Calculated properties

According to HSE06, InGaB4As6 (Cm) (uniaxial strain ε = -2% along [001]) has a theoretical band gap E_g of 0.77 eV. At the PBEsol level, IrMn7 (Fm-3m) (uniaxial strain ε = +1% along [001]) shows a density ρ of 10.94 g cm⁻³, an average nearest-neighbor distance ⟨d_NN⟩ of 2.481 Å, a d_min(Ir–first shell) of 2.481 Å, a distance from iridium to the furthest atom in its first coordination sphere of 2.498 Å and an average strain perpendicular to the loading direction of -0.344 %. According to r2SCAN, CsCuBr2I (I4/mmm) has a density ρ of 4.707 g cm⁻³, an average nearest-neighbor distance ⟨d_NN⟩ of 2.707 Å, an a-axis length of 7.652 Å, a unit-cell edge length c of 11.64 Å and an average nearest-neighbor distance at the 6-coordinate Cu site of 2.774 Å. At the r2SCAN+rVV10 level, orthorhombic Cr2B (+1.2% biaxial strain parallel to (001)) shows an electronic density of states near the Fermi level (within about 0.4 eV) of 0.764 states/eV per atom. At the r2SCAN level, Ag2Pd2SbAs (P4mm) shows a formation energy from the elements of -0.09 eV/atom. At the TASK level, CaInI3 (R3m) shows a harmonic mean of the directional hole effective masses of 1.323 m_0. According to HSE06, AgPAsN (I212121) (remark: doubtful: it includes the strain energy of another functional's geometry) has a formation energy from the elements of 0.06 eV/atom. At the HSE06+D3 level, AuCN (R3m) shows a theoretical direct gap E_g,dir of 4.577 eV, a harmonic mean of the directional hole effective masses of 1.578 m_0, an elastic constant C11 of 12.63 GPa, an elastic constant C12 of 3.96 GPa, an elastic constant C13 of 3.30 GPa and an elastic constant C33 of 602.0 GPa. According to OFR2, C6H18N8O6Te2 (P-1) (remark: doubtful) has a harmonic mean of the directional hole effective masses of 5.585 m_0. According to SevenNet-0 (machine-learned potential), PtGe4S3Te2 (I4mm) has a lowest optical phonon frequency at Γ (imaginary shown as negative) of -178.5 cm^-1. At the PBEsol level, MgHgTe2 (Amm2) shows a volume of 33.9 Å³/atom. At the SevenNet-l3i5 (machine-learned potential) level, YSc5AlN7 (R3m) shows an elastic constant C44 of 113.9 GPa, a VRH Poisson's ratio of 0.255, a longitudinal sound speed in the polycrystalline material of 8.622 km/s, a shear sound speed (polycrystalline) of 4.942 km/s and a Debye temperature derived from elastic moduli of 723.1 K. According to ωB97X, Cs5AuO2Te (P4/mmm) (uniaxial strain ε = -1.5% along [001]) has a theoretical band gap E_g of 6.21 eV. According to TASK, BaRhO6I (P312) (under an applied pressure of 10 GPa) (remark: doubtful) has a harmonic mean of the directional hole effective masses of 4.325 m_0. According to HSE06+D3, B2S2O9 (C2) (under an applied pressure of 6 GPa) has a volume of 9.5 Å³/atom. At the optB88-vdW level, C2F3N (P21/c) (under an applied pressure of 1.5 GPa) shows a theoretical band gap E_g of 6.83 eV. At the PBEsol+DMFT level, Fe5Co4Si3 (Imm2) shows a maximum dynamically screened moment of a d shell in the paramagnetic state of 2.474 μB and an instantaneous d-shell moment (maximum over sites) of 2.697 μB. According to WC, SrZrBiSbO8 (Cm) (remark: doubtful: it includes the strain energy of another functional's geometry) has a formation energy from the elements of -1.92 eV/atom. At the rVV10 level, C6Cl2N2S4 (P21/c) (-1.2% biaxial strain parallel to (001)) shows a volume of 16.2 Å³/atom. Measurements on unstrained C6Cl2N2S4 (P21/c) find a volume of 16.90 Å³/atom (293 K, diffraction). According to r2SCAN, K2TaBr6 (Fm-3m) has an electronic density of states near the Fermi level (within about 0.2 eV) of 0.965 states/eV per atom. According to r2SCAN+D3(BJ), PdSe2 (Pa-3) has a formation energy from the elements of -0.30 eV/atom. According to r2SCAN, LaFeO3 (Imma) has a bulk modulus B of 179 GPa. In the lab, LaFeO3 (Pnma) shows a bulk modulus of 170 GPa (powder, 290 K, high-pressure neutron diffraction to 5.5 GPa). According to r2SCAN+D3(BJ), C15H7Cl2N4O2 (P21/c) (at 2 GPa) has a distance from oxygen to the furthest atom in its first coordination sphere of 1.237 Å and a relative volume change of -8.389 %. According to PBEsol, EuCo4P3 (P4/mmm) (-2% biaxial strain parallel to (001)) has an a-axis length of 3.570 Å, a unit-cell edge length c of 8.179 Å, a density ρ of 7.657 g cm⁻³, an average nearest-neighbor distance ⟨d_NN⟩ of 2.263 Å, a d_min(Co–first shell) of 2.153 Å and a distance from cobalt to the furthest atom in its first coordination sphere of 2.208 Å. At the HSE12s level, Fe13Ge3 (Pm-3m) (+1.5% uniaxial strain along [111]) shows an electronic density of states near the Fermi level (within about 0.4 eV) of 0.257 states/eV per atom, a spin polarisation near the Fermi level of -21.01 % and a largest on-site spin moment of 3.234 μB. At the PBEsol level, MgTiF6 (P-31c) (uniaxial strain ε = +1.5% along [0001]) shows a theoretical band gap E_g of 4.83 eV. At the HSE06 level, La4As2SSe2 (C2/m) (-1% uniaxial strain along [010]) shows an electronic density of states near the Fermi level (within about 0.2 eV) of 0.228 states/eV per atom. At the rMS-RPBEl level, Ni2Se3 (R-3) (-1% biaxial strain parallel to (0001)) shows an electronic density of states near the Fermi level (within about 0.2 eV) of 0.592 states/eV per atom. According to SCAN, ZrMnGe (I4/mmm) (uniaxial strain ε = +1.5% along [001]) has a net spin moment of 0.82 μB per atom. At the PET-OMAD-S (machine-learned potential) level, NbVReMoB4 (Amm2) (+1% biaxial strain parallel to (100)) shows a strain energy of 2.958 meV/atom and a half-trace of the in-plane stress tensor (compression negative) of 4.723 GPa. At the GFN1-xTB (tight binding) level, In5Ga2N7 (R3m) (remark: without LO-TO splitting) shows a top zone-centre optical mode of 482 cm^-1. According to HSE06, TiPtPb (F-43m) (in the HfPtPb lattice) has a longitudinal sound speed in the polycrystalline material of 3.738 km/s, a shear sound speed (polycrystalline) of 1.960 km/s and a Debye temperature derived from elastic moduli of 233.3 K.